DFT results

## monoclinic GaAlO₃, under uniaxial strain of +3% in the [010] direction
DFT (PBE) results
calculated direct band gap: 3.105 eV
measured: GaAlO3 (alloy, R-3c): band gap = 6.45 eV (film, XPS energy-loss onset)

## SnBi [I4̄m2]
DFT (PBE) results
mass density: 8.606 g/cm³
mean distance to the closest neighbouring atom: 3.208 angstrom
lattice parameter along the a axis: 6.201 angstrom
unit-cell parameter c: 3.288 angstrom
shortest Bi–X distance (X any atom): 3.208 angstrom

## alpha-NaAlO₂ [R3̄m]
GLLB-SC results
calculated E_gap: 8.4 eV

## Sc₂In₂Al₃N₇ [Cm], biaxially strained by -0.75% in the (001) plane
DFT (PBEsol) results
calculated direct band gap: 2.536 eV

## MgSiAs₂ [Pna2₁]
DFT (PBEsol) results
formation enthalpy: -0.3 eV atom⁻¹

## Al2AsSb [P3m1], on the lattice of Ga2AsSb
PBEsol0 results
calculated direct band gap: 1.826 eV

## NiI₂ [C2/m], under uniaxial strain of -1.6% in the [100] direction
DFT (PBE) results
calculated E_gap: 0.3 eV
measured: unstrained NiI2 (C2/m): band gap = 1.58 eV (7 K, photocurrent spectroscopy)

## Ga3AlP4 [Amm2], at 1.5 GPa
PBE+D3 results
volume per atom: 20 A^3/atom

## NiSi2 [Fm-3m]
DFT (PBEsol) results
density of states at the Fermi level: 0.296 states/eV per atom
⟨v_F⟩: 6.648 10⁵ m/s

## CuPbO₂, 2D sheet
DFT (PBE) results
calculated E_gap: 0.0 eV

## HfNb₂CN₂ [I4mm]
MACE-MPA-0 (machine-learned potential) results
volume per atom: 11 A^3/atom

## Al₃O₄ [Imma], under an applied pressure of 1.5 GPa
MACE-MPA-0 (machine-learned potential) results
remark: doubtful: it relaxed to a cell whose proportions differ from the given one's by over 8%
volume per atom: 10 A^3/atom

## Ag₃AsS₃ [C2/c]
DFT (LDA) results
electron effective mass m*: 0.48 m_e

## PtCuAl [Imm2]
WC results
density of states N(E) averaged over approximately E_F ± 0.2 eV: 0.295 states/eV per atom
⟨v_F⟩: 9.186 10⁵ m/s

## Li₂KInF₆ [Fm3̄m]
PET-MAD-S 1.6 (machine-learned potential) results
lowest zone-centre optic mode frequency (negative when imaginary): -267.3 cm-1

## Pb2ZrTiO6 [P4mm]
DFT (PBE) results
lattice parameter along the a axis: 5.673 angstrom
unit-cell parameter c: 4.432 angstrom
mass density: 7.561 g/cm³
mean distance to the closest neighbouring atom: 2.047 angstrom

## ordered In₀.₅Ga₀.₅P [P3m1], under uniaxial strain of -2% in the [11̄00] direction
GLLB-SC results
calculated direct band gap: 1.212 eV
measured: unstrained In0.5Ga0.5P (alloy, F-43m): band gap = 1.9 eV (295 K)

## MoNiSi [F4̄3m], keeping the TaNiSi lattice
DFT (PBE) results
density of states N(E) averaged over approximately E_F ± 0.2 eV: 0.850 states/eV per atom
⟨v_F⟩: 1.868 10⁵ m/s
DOS spin polarization near E_F: 27.67 %
highest spin moment of any atom: 1.190 Bohr magnetons

## GeBi₂Te₄ [R3m], biaxially strained by +1.5% in the (0001) plane
GFN1-xTB (tight binding) results
total energy per atom referenced to zero strain: 2.198 meV atom⁻¹
average in-plane stress (tensile positive): 0.819 GPa

## gamma-TiH [P42/mmc], +1.2% biaxial strain in the (001) plane
WC results
volume per atom: 10 A^3/atom

## K₅NaSe₃ [P6̄2m]
PET-OMAD-S (machine-learned potential) results
lowest zone-centre optic mode frequency (negative when imaginary): -31.00 cm-1

## ZrFe₆Ge₆ [P6/mmm]
DFT (PBEsol) results
magnetic moment per atom: 0.8 Bohr magnetons per atom

## WVS3Se [P3m1]
PBE+D3(BJ) results
density of states N(E) averaged over approximately E_F ± 0.4 eV: 0.293 states/eV per atom
DOS spin polarization near E_F: -13.42 %
highest spin moment of any atom: 0.709 Bohr magnetons

## hexagonal BaBr₂
HSE06@PBE results
calculated direct band gap: 4.885 eV

## Nb3Rh [Pm-3n], +3% uniaxial strain along [110]
LAK results
density of states N(E) averaged over approximately E_F ± 0.2 eV: 0.584 states/eV per atom

## hexagonal La₂O₃, under uniaxial strain of +1% in the [0001] direction
DFT (PBE) results
remark: doubtful
electron effective mass m*: 1.49 m_e

## vacancy-ordered double perovskite Cs2SnCl6 [Fm-3m]
DFT (r2SCAN) results
remark: without LO-TO splitting
ω_max(Γ): 298 cm-1
measured: highest zone-centre phonon = 308 cm⁻¹ (vacancy-ordered double perovskite, powder, Raman spectroscopy)

## Pb2TiSnO6 [Pmm2], +1.8% shear strain between [010] and [001]
DFT (PBEsol) results
mean distance to the closest neighbouring atom: 2.040 angstrom
shortest O nearest-neighbour distance: 1.781 angstrom
longest O bond length in the first coordination shell: 2.141 angstrom

## H₂O [C222₁]
SevenNet-l3i5+D3(BJ) (machine-learned potential) results
structural energy difference relative to the I41/amd form: 5.89 meV atom⁻¹

## TiVO4 [Cmmm]
DFT (LDA) results
magnetic moment per atom: 0.2 Bohr magnetons per atom

## Ge₂SbAlTe₅ [P3m1], biaxially strained by +1% in the (0001) plane
rev-vdW-DF2 results
total energy per atom referenced to zero strain: 1.348 meV atom⁻¹
average in-plane stress (tensile positive): 0.730 GPa

## zinc-blende Si₀.₅Sn₀.₅, under an applied pressure of 2 GPa
HSEsol results
calculated direct band gap: 1.552 eV